Calculated properties

| crystal | space group | system | theory | remark | result | experiment |
|---|---|---|---|---|---|---|
| NbW₂MoSe₈ | Pmm2, orthorhombic | -2% uniaxial strain along [001] | rev-vdW-DF2 | - | longest Se–neighbour distance in the first coordination sphere 2.582 Å; mean strain normal to the load axis 0.410 % | - |
| beta-Si3N4 | P63/m | started as P63 | DFT (PBE) | - | frequency of the lowest Γ-point optical mode (negative values denote imaginary frequencies) 176.4 cm-1; ε_∞ (isotropic average) 4.272 | electronic permittivity = 4 |
| SnSi | I212121 | - | DFT (PBE) | - | mean atomic volume 27.6 Å^3/atom | - |
| LiZn₅O₃F₅ | R3m, rhombohedral | - | SevenNet-0 (machine-learned potential) | - | frequency of the lowest Γ-point optical mode (negative values denote imaginary frequencies) 67.79 cm-1 | - |
| HfMo3N4 | P2/m | - | DFT (PBE) | - | mean atomic volume 10.5 Å^3/atom | - |
| zinc-blende aluminum nitride | - | - | r2SCAN meta-GGA | - | B_0 211 GPa | AlN (wurtzite, P63mc): bulk modulus = 207.9 GPa |
| Ba₃Al₂TiO₈ | Cm, monoclinic | +1% biaxial strain in the (001) plane, other dimensions held | DFT (PBEsol) | - | computed VBM–CBM gap 2.42 eV | - |
| Pb2FeNbO6 | P4/mmm | +0.5% biaxial strain in the (100) plane | DFT (PBE) | - | density of states within about 0.2 eV of the Fermi energy 0.263 states/eV per atom; spin polarisation of the electronic states near the Fermi level -50.31 %; max. atomic spin moment m_s 3.503 μB; strain-induced change in total energy 0.381 meV per atom; average in-plane stress (σ_xx + σ_yy)/2 (tensile > 0) 1.246 GPa | unstrained PbFe0.5Nb0.5O3 (alloy, rhombohedral perovskite, R3): ordered moment = 0.8 μB (polycrystal, for Fe, 77 K, neutron diffraction) |
| MoSeTe | P6₃mc, hexagonal | - | rev-vdW-DF2 | - | hole effective mass m_h* harmonically averaged over directions 1.168 m₀ | - |
| La₃Au | P6₃/mmc, hexagonal | - | DFT (PBEsol) | - | formation energy per atom -0.28 eV per atom | - |
| AuHg3 | Pm-3m | - | DFT (PBEsol) | doubtful: the cell is unstable against strain in DFT | elastic stiffness coefficient c11 82.52 GPa; elastic stiffness coefficient c12 71.39 GPa; elastic stiffness coefficient c44 -19.95 GPa | - |
| AlGa₃N₄ | Cm, monoclinic | Cm order with 46% unlike pairs | DFT (PBEsol) | - | mass per unit volume 5.446 g cm⁻³; mean nearest-neighbour (NN) spacing 1.915 Å; length of lattice vector a 10.28 Å; b lattice parameter 6.326 Å; lattice parameter c 7.512 Å; interaxial angle β in the conventional cell 133.2 ° | - |
| TaBGe₂ | P3m1, trigonal | - | rSCAN | - | formation energy per atom 0.28 eV per atom | - |
| SnSi₅Ge₆ | Pmm2, orthorhombic | +1.5% uniaxial strain along [010], other dimensions held | SevenNet-0 (machine-learned potential) | - | strain-induced change in total energy 1.451 meV per atom; stress along the uniaxial loading direction (positive for tension) 1.303 GPa | - |
| Mo₂Co | Fm3̄m, cubic | at 3 GPa | DFT-LDA | - | length of lattice vector a 5.611 Å; mass per unit volume 9.434 g cm⁻³; mean nearest-neighbour (NN) spacing 2.429 Å | - |
| In2PAs | R3m | +1.2% biaxial strain in the (11-20) plane | GFN1-xTB (tight binding) | - | mean atomic volume 27.6 Å^3/atom | - |
| BaSrNb2O6 | P4/mmm | - | r2SCAN meta-GGA | - | formation energy per atom -3.16 eV per atom | - |
| Fe₂Co₇Ni | P3m1, trigonal | - | SevenNet-l3i5 (machine-learned potential) | - | Hill shear modulus 125.0 GPa; E_VRH 335.4 GPa; elastic stiffness coefficient c11 498.2 GPa; elastic stiffness coefficient c12 257.3 GPa; elastic stiffness coefficient c13 248.2 GPa; elastic stiffness coefficient c33 703.2 GPa | - |
| Hf5ZrN6 | P-6m2 | -1% biaxial strain in the (0001) plane | rev-vdW-DF2 | - | density of states within about 0.4 eV of the Fermi energy 0.261 states/eV per atom | - |
| AgCdSb₃ | I4mm, tetragonal | - | DFT (PBEsol) | doubtful | density of states within about 0.2 eV of the Fermi energy 0.470 states/eV per atom | - |
| Ru3Cu2NiAl6 | Cmmm | -3.6% uniaxial strain along [010] | r2SCAN meta-GGA | - | longest Ru–neighbour distance in the first coordination sphere 2.987 Å; mean strain normal to the load axis 0.940 % | - |
| tantalum disilicide | P6/mmm, hexagonal | - | PW91 | doubtful: it includes the strain energy of another functional's geometry | structural energy difference relative to the P6222 form 497.9 meV per atom | - |
| thallium hexachlorostannate | Fm3̄m, cubic | +1.6% biaxial strain in the (110) plane, other dimensions held | DFT (PBE) | - | strain-induced change in total energy 0.938 meV per atom; average in-plane stress (σ_xx + σ_yy)/2 (tensile > 0) 0.246 GPa | - |
| WTiC | Pna2₁, orthorhombic | +1.5% biaxial strain in the (001) plane | r2SCAN meta-GGA | - | computed VBM–CBM gap 0.00 eV | - |